Calculated properties

crystal, space group, case, functional, remark, volume [Å³/atom], experiment
ZrMo3Fe3Si6, "Cmm2, orthorhombic", -, GGA-PBE, not the ground state, 14.4, -
Zr3VO8, Pm-3m, at 2 GPa, GGA-PBEsol, -, 10.2, -
SnSi3O8, Fmm2, -, GGA-PBE, -, 20.5, -
PbZnHgTe3, "Imm2, orthorhombic", -, GGA-PBEsol, -, 35.6, -
Ge2Si9C, "P3m1, trigonal", -0.8% (0001) biaxial strain, PBE+D3, -, 18.9, -
cubic cesium cadmium chloride, "Pm-3m, cubic", +1.5% (001) biaxial strain, BLYP, -, 33.2, unstrained CsCdCl3 (Pm-3m): volume 28.12 Å³/atom (diffraction)
YCr5Fe7, Imm2, -1% biaxial strain in the (001) plane, GGA-PBEsol, -, 11.7, -
nickel, -, uniaxial strain ε = +0.8% along [001], MACE-MPA-0 (machine-learned potential), -, 10.9, unstrained Ni (Fm-3m): volume 10.94 Å³/atom (diffraction)
Sc2InGaO6, "P-6m2, hexagonal", at p = 6 GPa, GGA-PBEsol, -, 11.5, -
GaP, R-3m, -1.5% biaxial strain in the (0001) plane, GGA-PBE, -, 20.6, unstrained GaP (F-43m): volume 20.24 Å³/atom (diffraction)
ZnGe3O7, "C2, monoclinic", -, GGA-PBEsol, -, 11.1, -
Au, Fm-3m, -, SevenNet-l3i5 (machine-learned potential), -, 18.1, volume 16.96 Å³/atom (diffraction)
ordered Ge0.25Si0.75O2, "C2, monoclinic", uniaxial strain ε = -2.4% along [100], GGA-PBEsol, -, 14.2, -
ordered W0.75Mo0.25O3, "Pmm2, orthorhombic", -, GGA-PBEsol, -, 13.9, -
Pd2Mg3, "P-3m1, trigonal", -, GGA-PBEsol, -, 18.5, -
barium diselenide, "I4/mmm, tetragonal", -, LDA, -, 30.4, BaSe2 (C2/c): volume 33.10 Å³/atom (diffraction)
Pt7Ni, P2/m, +1% biaxial strain in the (001) plane, MACE-MPA-0 (machine-learned potential), -, 15.4, -
Pb2Ge2Se3Te3, "Cm, monoclinic", -, LDA, -, 26.3, -
rock-salt HfC, Fm-3m, -, optB88-vdW, -, 12.5, -
B1 calcium sulfide, -, at p = 3 GPa, PBE+D3(BJ), -, 21.4, CaS (Fm-3m) at ambient pressure: volume 23.03 Å³/atom (diffraction)
ordered Ta0.5Nb0.5C, "P-6m2, hexagonal", "P-6m2 ordering, 62% unlike pairs", GGA-PBE, -, 11.6, -
rhombohedral Ni3Se2, R32, -, GGA-PBEsol, -, 14.5, volume 15.22 Å³/atom (diffraction)
Ba2SnTiO6, "P4mm, tetragonal", Pm before optimization, r²SCAN, -, 13.6, -
niobium phosphide, "I41md, tetragonal", -, GGA-PBE, -, 16.0, -
Mn3NiZn4, Cmmm, -, WC, -, 12.5, -
PrLa4Co10P10, "I4/mmm, tetragonal", -, GGA-PBE, -, 15.9, -
SrInNiO4, "Pnma, orthorhombic", -, PBE+U, -, 16.4, -
Li3VTe3S, R3m, -, GGA-PBEsol, -, 30.5, -
Cs2Ni3P2I2, Fmm2, +1% biaxial strain in the (100) plane, PET-OMAD-S (machine-learned potential), -, 28.8, -
HfGeO4, Pmmm, -, GGA-PBE, -, 11.4, HfGeO4 (I41/a): volume 10.34 Å³/atom (diffraction)
TaWO4, Cmmm, -, revPBE, -, 11.7, -
Sb2SeTe2, "C2/m, monoclinic", -, GGA-PBEsol, -, 29.8, "Sb2SeTe2 (R-3m): volume 30.32 Å³/atom (302 K, diffraction)"